Simulation summary

We ran HSE on Ba3GeO (No. 74) and found that its calculated direct gap E_g^dir is 0.35 eV, its ρ_calc is 5.36 g/cc and its E_hull (compound itself excluded from the hull) is -21 meV atom⁻¹. When Ba3GeO (Pnma) is measured, the optical gap is 0.58 eV (at an unstated temperature, by diffuse reflectance, on a polycrystal).

When SrBa2I6 (No. 139) is calculated with HSE, the calculated direct gap E_g^dir is 4.24 eV.

We ran HSE on Ba2ZnS3 (Pnma) and found that its calculated direct gap E_g^dir is 2.95 eV. Measurements on it find a band gap of 3.18 eV (powder, optical absorption spectrum).

We ran r²SCAN on Na2H2O (No. 160) and found that its calculated direct gap E_g^dir is 4.27 eV.

When LiO2 (No. 12) is calculated with HSE, the calculated direct gap E_g^dir is 2.17 eV.

We ran HSE on SnBa2 (No. 62) and found that its calculated direct gap E_g^dir is 0.37 eV.

We ran HSE on ScCuTe2 (No. 186) and found that its calculated direct gap E_g^dir is 1.53 eV, its ρ_calc is 5.67 g/cc and its E_hull (compound itself excluded from the hull) is -41 meV atom⁻¹.

When ZrIBr (No. 62) is calculated with HSE, the calculated direct gap E_g^dir is 0.91 eV.

When KLi2Cu3As2 (R-3m) is calculated with HSE, the calculated direct gap E_g^dir is 0.81 eV.

We ran r2SCAN+rVV10 on Cr2Se2IBr (No. 40) and found that its calculated direct gap E_g^dir is 0.11 eV.

We ran HSE on Mn4Ca2As3P (No. 164) and found that its calculated direct gap E_g^dir is 0.91 eV.

We ran r²SCAN on Th3N4 (R-3m) and found that its calculated direct gap E_g^dir is 2.21 eV.

We ran HSE on Pt2ZrSe6 (P-31m) and found that its calculated direct gap E_g^dir is 1.41 eV.

When half-Heusler BiMgLi (No. 216) is calculated with HSE, the calculated direct gap E_g^dir is 1.07 eV. In the lab, it shows a band gap of 0.4 eV (antifluorite type).

When MoBTe3 (No. 164) is calculated with HSE, the calculated direct gap E_g^dir is 1.42 eV.

We ran r²SCAN on AcGaAlH (P3m1) and found that its calculated direct gap E_g^dir is 0.50 eV.

We ran r²SCAN on Cu3PaS4 (P-43m) and found that its calculated direct gap E_g^dir is 0.53 eV.

When FeTlS2 (No. 12) is calculated with HSE, the calculated direct gap E_g^dir is 2.44 eV.

We ran HSE on demicheleite-(Br) (BiSBr) (Pnma) and found that its calculated direct gap E_g^dir is 2.78 eV. As measured, BiSBr (Pnma) has a smallest direct gap of 2.03 eV (film, photothermal deflection spectroscopy).

When Mg3AsCl3 (Pm-3m) is calculated with HSE, the calculated direct gap E_g^dir is 3.16 eV.

We ran r2SCAN+rVV10 on Ag2K3Cl5 (No. 44) and found that its calculated direct gap E_g^dir is 3.05 eV.

When Ag3AsO4 (No. 218) is calculated with HSE, the calculated direct gap E_g^dir is 1.45 eV, the ρ_calc is 6.47 g/cc and the E_hull (compound itself excluded from the hull) is -90 meV atom⁻¹. Experiment gives it a band gap of 1.55 eV (powder, diffuse reflectance) and a density of 6.657 g/cm³ (298 K).

We ran r²SCAN on Al2SrSe4 (No. 66) and found that its calculated direct gap E_g^dir is 3.76 eV.

We ran HSE on PO2 (No. 43) and found that its calculated direct gap E_g^dir is 4.75 eV, its ρ_calc is 2.16 g/cc and its E_hull (compound itself excluded from the hull) is 81 meV atom⁻¹. As measured, P2O4 (phase not stated) has a density of 2.54 g/cm³ (molecular formula P4O8).

We ran HSE on LaBi3O4S2 (Amm2) and found that its calculated direct gap E_g^dir is 2.85 eV.

When Cs2RbHgH4F (I4/mcm) is calculated with HSE, the calculated direct gap E_g^dir is 4.52 eV.

When MnBiS2Br (No. 12) is calculated with HSE, the calculated direct gap E_g^dir is 2.62 eV.

When alpha-HIO3 is calculated with r2SCAN+D4, the calculated direct gap E_g^dir is 3.90 eV.

When sulvanite-type Cu3VTe4 (P-43m) is calculated with HSE, the calculated direct gap E_g^dir is 1.35 eV.

We ran r2SCAN+rVV10 on V2Tl4O7 (No. 186) and found that its calculated direct gap E_g^dir is 2.64 eV.

When PbCs2Cl6 (No. 164) is calculated with HSE, the calculated direct gap E_g^dir is 2.52 eV.

We ran HSE on KBO2 (No. 166) and found that its calculated direct gap E_g^dir is 6.25 eV, its ρ_calc is 1.74 g/cc and its E_hull (compound itself excluded from the hull) is 170 meV atom⁻¹. In experiments on KBO2 (R-3c), the density is 2.3 g/cm³ (298 K).